Calculated properties

GFN1-xTB (tight binding) predicts that B1 lead(II) telluride has a shear modulus (Hill average) of 49.59 GPa, a Young's modulus (Hill average) of 127.0 GPa, an energy relative to the NiAs type structure of -2.20 meV/atom, a Poisson's ratio (Hill average) of 0.280, a longitudinal speed of sound in a polycrystal of 4.198 km/s and a transverse speed of sound in a polycrystal of 2.320 km/s. In experiments on it, the shear modulus is 23.1 GPa, the Young's modulus is 56.9 GPa, the Poisson's ratio is 0.26, the longitudinal speed of sound is 2910 m/s, or 2.91 km/s (300 K, ultrasonic pulse-echo) and the transverse speed of sound is 1600 m/s (NaCl type).